First-principles data

## Ga2AlP3 in I-4m2, at 4 GPa
GGA-PBE results
softest optical mode frequency at q = 0 (negative if unstable): 94.64 cm^-1

## VZrTiN$_3$ in P3m1
PET-OMat-S (machine-learned potential) results
softest optical mode frequency at q = 0 (negative if unstable): 139.0 cm^-1

## AuAlS$_2$ in C2/m
MACE-MPA-0 (machine-learned potential) results
softest optical mode frequency at q = 0 (negative if unstable): -36.45 cm^-1

## In$_2$PSb in P3m1
RPBE results
softest optical mode frequency at q = 0 (negative if unstable): 38.84 cm^-1

## TiNi3Al8 in C222
PET-OMat-S (machine-learned potential) results
softest optical mode frequency at q = 0 (negative if unstable): -43.86 cm^-1

## Ge7Sn in P3m1, +3% biaxial strain in the (0001) plane
SevenNet-l3i5 (machine-learned potential) results
softest optical mode frequency at q = 0 (negative if unstable): 40.83 cm^-1

## HfS$_2$, 2D sheet
GGA-PBEsol results
softest optical mode frequency at q = 0 (negative if unstable): 156.1 cm^-1

## AlB2-type HfB2 in P6/mmm
vdW-DF-cx results
softest optical mode frequency at q = 0 (negative if unstable): 446.7 cm^-1

## CsNaF$_2$ in R$\bar{3}$m
PBE+D3(BJ) results
softest optical mode frequency at q = 0 (negative if unstable): 80.27 cm^-1
direction-averaged optical dielectric constant: 2.276

## Zr$_3$InN$_4$ in Pm$\bar{3}$m
SevenNet-l3i5 (machine-learned potential) results
softest optical mode frequency at q = 0 (negative if unstable): 122.5 cm^-1

## WSeTe, 2D sheet, biaxial strain ε$_∥$ = +4.8%
r²SCAN results
softest optical mode frequency at q = 0 (negative if unstable): 134.9 cm^-1

## ordered K0.5Li0.5HS in #115, pressure: 4 GPa
PET-OMAD-S (machine-learned potential) results
softest optical mode frequency at q = 0 (negative if unstable): -416.3 cm^-1

## LiH$_2$N in Pccn
PBE+D3(BJ) results
softest optical mode frequency at q = 0 (negative if unstable): 105.4 cm^-1
direction-averaged optical dielectric constant: 2.978
long-wavelength index of refraction (isotropic average): 1.726

## ZrSiC$_2$ in P4/mmm
SevenNet-l3i5 (machine-learned potential) results
remark: doubtful: it relaxed to a cell whose proportions differ from the given one's by over 8%
softest optical mode frequency at q = 0 (negative if unstable): -368.5 cm^-1

## WMoS$_4$ in P$\bar{6}$m2, at 1.5 gigapascals
PBE+D3(BJ) results
softest optical mode frequency at q = 0 (negative if unstable): 38.02 cm^-1
direction-averaged optical dielectric constant: 12.57
long-wavelength index of refraction (isotropic average): 3.546

## CdTiCl$_6$, 2D sheet, biaxial strain ε$_∥$ = +0.8%
PET-OMat-S (machine-learned potential) results
softest optical mode frequency at q = 0 (negative if unstable): 34.29 cm^-1

## Ta5HfC3Si3 in Cm
SevenNet-0 (machine-learned potential) results
softest optical mode frequency at q = 0 (negative if unstable): 71.65 cm^-1

## CrS$_2$, 2D sheet
GGA-PBE results
softest optical mode frequency at q = 0 (negative if unstable): 260.1 cm^-1

## CuIn$_2$ in P$\bar{3}$m1, at 2 gigapascals
GGA-PBEsol results
softest optical mode frequency at q = 0 (negative if unstable): 63.02 cm^-1

## Li$_3$BiTe$_3$ in R3c
GGA-PBEsol results
softest optical mode frequency at q = 0 (negative if unstable): 26.28 cm^-1
direction-averaged optical dielectric constant: 8.977

## chalcopyrite AgInSe2 in I-42d
r²SCAN+D4 results
softest optical mode frequency at q = 0 (negative if unstable): 21.47 cm^-1

## CsRb in P4/mmm, -3.6% biaxial strain in the (001) plane, other dimensions held
GGA-PBE results
softest optical mode frequency at q = 0 (negative if unstable): 38.78 cm^-1

## NaBiTi$_2$O$_6$ in R3
GGA-PBEsol results
softest optical mode frequency at q = 0 (negative if unstable): 101.1 cm^-1
direction-averaged optical dielectric constant: 6.667
long-wavelength index of refraction (isotropic average): 2.582
double refraction (n$_e$ − n$_o$): -0.216
expt.: Na0.5Bi0.5TiO3 (alloy, R3c): refractive index 2.346 (film, at 2066 nm, ellipsometry)

## Cd$_2$CrMoO$_8$ in I$\bar{4}$m2
MACE-MPA-0 (machine-learned potential) results
softest optical mode frequency at q = 0 (negative if unstable): -32.89 cm^-1

## CdZnTe2 in P3m1
PET-OMAD-S (machine-learned potential) results
softest optical mode frequency at q = 0 (negative if unstable): 33.18 cm^-1

## NaCO2 in P21/c, +1% uniaxial strain parallel to [010]
GGA-PBEsol results
softest optical mode frequency at q = 0 (negative if unstable): 56.19 cm^-1
direction-averaged optical dielectric constant: 2.357
long-wavelength index of refraction (isotropic average): 1.535
expt.: unstrained NaCO2 (P21/c): refractive index 1.415 (at 589 nm, least principal value)

## RuCo$_2$TiSi$_8$ in P4/mmm
SevenNet-l3i5 (machine-learned potential) results
softest optical mode frequency at q = 0 (negative if unstable): -76.24 cm^-1

## rutile TiO$_2$ in P4$_2$/mnm, +1% [001] uniaxial strain
GGA-PBEsol results
remark: doubtful
softest optical mode frequency at q = 0 (negative if unstable): 29.53 cm^-1

## In$_2$GaAlAs$_4$ in P$\bar{4}$m2
GGA-PBEsol results
softest optical mode frequency at q = 0 (negative if unstable): 48.85 cm^-1

## Ge13C3 in Cm
PET-OMat-S (machine-learned potential) results
softest optical mode frequency at q = 0 (negative if unstable): 47.81 cm^-1

## Ti$_2$SiGe in Pmmm
LDA results
softest optical mode frequency at q = 0 (negative if unstable): 82.80 cm^-1

## BaPbH6 in R-3m
WC results
softest optical mode frequency at q = 0 (negative if unstable): -163.7 cm^-1